Simulation summary

Compound; Space group; Case; Method; Remark; Result; observed
Pd10SeS7; #1; +2% strain along [010], no Poisson relaxation; DFT (r2SCAN); -; "density of states within about 0.4 eV of the Fermi level 0.433 states/eV per atom; energy relative to the unstrained cell 3.933 meV/atom; uniaxial stress, positive in tension 3.574 GPa"; -
PdNiIn2Bi; #156; -; WC; doubtful: it includes the strain energy of another functional's geometry; formation energy -0.17 eV/atom; -
Ta2FeSi2; #127; at 2 GPa; mBEEF; -; calculated band gap 0.00 eV; -
Hf2CoCu3Al2; #156; -1.6% [11-20] uniaxial strain; DFT (PBEsol); -; volume 14.5 Å³/atom; -
CoPt7; #225; +1% (001) biaxial strain; DFT (r2SCAN); -; volume 15.1 Å³/atom; -
chalcopyrite magnesium silicon diphosphide; #122; -; MS-B86bl; -; calculated smallest direct gap 1.637 eV; band gap 2.2 eV
NbWCN; #6; -1.5% (001) biaxial strain; PET-MAD-S 1.6 (machine-learned potential); -; volume 12.7 Å³/atom; -
palladium; #225; -1.5% (111) biaxial strain; DFT (r2SCAN); -; "density of states within about 0.2 eV of the Fermi level 2.090 states/eV per atom; mean Fermi velocity 3.008 10⁵ m/s; energy relative to the unstrained cell 5.230 meV/atom; mean in-plane stress, positive in tension -4.216 GPa"; -
Sc2BiS; R-3m; -; hybrid DFT (HSE06); -; "density of states within about 0.2 eV of the Fermi level 0.403 states/eV per atom; mean Fermi velocity 5.520 10⁵ m/s"; -
dibismuth tritelluride; #164; +2% (0001) biaxial strain; rev-vdW-DF2; -; electron effective mass 0.10 m_e; unstrained Bi2Te3 (tetradymite, R-3m): electron mass 0.58 m_e (density-of-states)
TiAlV2Pd12; I4/mmm; -; MACE-MPA-0 (machine-learned potential); -; volume 15.0 Å³/atom; -
CuAl3As2S2; #115; -; DFT (LDA); -; calculated band gap 1.21 eV; -
CaRh3Ge2; #191; -2% [0001] uniaxial strain; OFR2; -; volume 16.8 Å³/atom; -
body-centered tetragonal niobium(IV) oxide; #88; -0.5% (001) biaxial strain; hybrid DFT (HSE06); -; "lattice constant a 13.64 Å; lattice constant c 5.965 Å; density 5.979 g/cm³; mean distance to the nearest neighbour 1.942 Å; shortest distance from Nb to its first shell of neighbours 1.908 Å; longest distance from Nb to its first shell of neighbours 2.166 Å"; "unstrained NbO2 (I41/a): density 5.9 g/cm³ (single crystal, 293 K); unstrained NbO2 (tetragonal, I41/a): a = 13.71, c = 5.985 Å (superstructure cell of rutile type)"
ZrRh4Ga3; R-3m; -; SCAN; -; density of states within about 0.2 eV of the Fermi level 0.536 states/eV per atom; -
VCuAl; #129; -1% (100) biaxial strain; PET-OMAD-S (machine-learned potential); -; "energy relative to the unstrained cell 1.087 meV/atom; mean in-plane stress, positive in tension -1.290 GPa"; -
CoInNi4; #6; -; DFT (LDA); -; magnetic moment 0.50 μB/atom; -
Y6MoO12; #148; -; r2SCAN+D3(BJ); doubtful: the result may have an error that comes from the set-up or the analysis; electron effective mass 6.26 m_e; -
CaZn5O6; #156; -; MACE-MPA-0 (machine-learned potential); -; formation energy -1.75 eV/atom; -
ditellurium iodide; #12; -; r2SCAN+D3(BJ); -; lowest optical phonon at the zone centre (negative if imaginary) 32.22 cm⁻¹; -
Tl2HCl; #123; -; rVV10; -; "elastic constant C13 6.19 GPa; elastic constant C33 61.06 GPa; elastic constant C44 2.59 GPa; Poisson's ratio (Hill average) 0.354"; -
LiAu2F4; #227; -; r2SCAN+D3(BJ); -; calculated band gap 0.00 eV; -
AuGaSe2; #166; -; DFT (r2SCAN); -; "density 7.438 g/cm³; mean distance to the nearest neighbour 2.452 Å; lattice constant a 3.810 Å; lattice constant c 22.62 Å; mean distance from the Ga site to its 6 nearest neighbours 2.588 Å"; -
C10H9BrClNO2; #4; at 8 GPa; r2SCANh; -; calculated band gap 4.46 eV; -
C2N2S2Se; #62; at 1.5 GPa; HSE06+D3(BJ); -; volume 17.5 Å³/atom; C2N2S2Se (Pnma) at ambient pressure: volume 20.39 Å³/atom (diffraction)
TaCr3Al2C2; #156; -; DFT (PBEsol); -; volume 11.7 Å³/atom; -
SrMnSO6; #149; -; DFT (PBEsol); -; bulk modulus 129 GPa; -
GeH3Br; Cmc21; -; r2SCAN-L; -; calculated band gap 4.33 eV; -
xenon; #194; -; optB86b-vdW; -; electron effective mass 0.45 m_e; -
Rh6PtCu; #12; -; DFT (PBEsol); -; density of states within about 0.2 eV of the Fermi level 1.232 states/eV per atom; -
InAl3N2P2; P3m1; -; LAK; -; electron effective mass 0.20 m_e; -
CoPd2NiSi4; #6; -; r2SCAN+rVV10; -; density of states within about 0.4 eV of the Fermi level 0.268 states/eV per atom; -